Task: estimate the HSE06+D3(BJ) result for Sn₃Se₄Te₂ (P3m1).
Answer: volume 26.4 Å³/atom

Task: estimate the r2SCAN result for La2Sr2S3OCl2 (Pm) (remark: without LO-TO splitting).
Answer: top optical phonon 411 cm-1

Q: What does optB88-vdW give for anatase TiO₂ (I4₁/amd)?
A: The volume is 11.6 Å³/atom.
In the lab, it shows a volume of 11.36 Å³/atom (diffraction).

Task: estimate the BEEF-vdW result for Hf3ZrO (Pm-3m).
Answer: energy of formation -1.04 eV/atom

Q: What does r2SCAN give for Mg₂CdZnSe₄ (Pmm2) (remark: doubtful)?
A: The hole mass (harmonic mean over directions) is 0.480 m_e.

Task: estimate the LDA result for Hf3Rh6Zn2Ga (Immm).
Answer: density of states within about 0.4 eV of the Fermi level 0.471 states/eV per atom

Q: What does r²SCAN+D3(BJ) give for TiTa₂W₃N₆ (P3m1)?
A: The volume is 10.2 Å³/atom.

Q: What does LDA give for CuAl2-type Ta₂Ni?
A: The density of states within about 0.2 eV of the Fermi level is 0.993 states/eV per atom.

Task: estimate the PET-MAD-S 1.6 (machine-learned potential) result for Ca₄Cl₅F₃ (Pm).
Answer: energy of formation -3.24 eV/atom

Task: estimate the mBJ result for chalcopyrite ZnSnP₂.
Answer: calculated band gap 1.69 eV
In experiments on it, the band gap is 1.66 eV (chalcopyrite, at Γ).

Task: estimate the r2SCAN result for ScCo₃B₂ (P6/mmm).
Answer: lattice constant a 4.880 Å, lattice constant c 2.915 Å, density 6.721 g/cm³, mean distance to the nearest neighbour 2.159 Å and mean distance from Co to its 4 nearest neighbours 2.027 Å
In experiments on ScCo3B2 (P6/mmm), a = 4.889, c = 2.977 Å (diffraction).

Q: What does LDA give for Cs₂MoF₅ (P4/mmm) (remark: not the ground state)?
A: The net moment is 0.38 μB/atom.

Task: estimate the r2SCAN result for CoPt₄Ni (P4/mmm) (+1.5% uniaxial strain along [100]).
Answer: volume 14.0 Å³/atom

Task: estimate the r2SCAN result for FrYO₂ (P6₃/mmc).
Answer: energy of formation -2.80 eV/atom

Task: estimate the PBEsol result for GaAlBSb₃ (Imm2).
Answer: energy of formation 0.19 eV/atom

Q: What does TM give for La₂CCl₂ (P3̄m1)?
A: The mean electron mass is 0.52 m_e.

Q: What does SCAN+rVV10 give for double perovskite Ba₂ScNbO₆?
A: The volume is 13.9 Å³/atom.

Task: estimate the r2SCAN result for Mg₂Co₃Ga (R3̄m) (+2% biaxial strain in the (0001) plane, other dimensions held).
Answer: net moment 0.71 μB/atom

Q: What does PBEsol give for HfNbTi₂N₄ (I4/mmm)?
A: The phonon-limited resistivity at 300 K is 27.4 μΩ cm.

Task: estimate the HSE06 result for CrB-type VB (-2.4% uniaxial strain along [010], other dimensions held) (remark: without LO-TO splitting).
Answer: top optical phonon 800 cm-1

Task: estimate the r2SCAN result for LiRhIn₂ (Fm3̄m) (remark: doubtful: two programs disagree under PBEsol).
Answer: phonon-limited resistivity at 300 K 8.7 μΩ cm

Task: estimate the BLYP result for YTlPbI₆ (P312).
Answer: bulk modulus 10 GPa

Task: estimate the LDA result for TiTe (Pnma).
Answer: density of states within about 0.2 eV of the Fermi level 0.754 states/eV per atom

Task: estimate the revPBE0 result for AsOF (Pna2₁).
Answer: calculated smallest direct gap 6.469 eV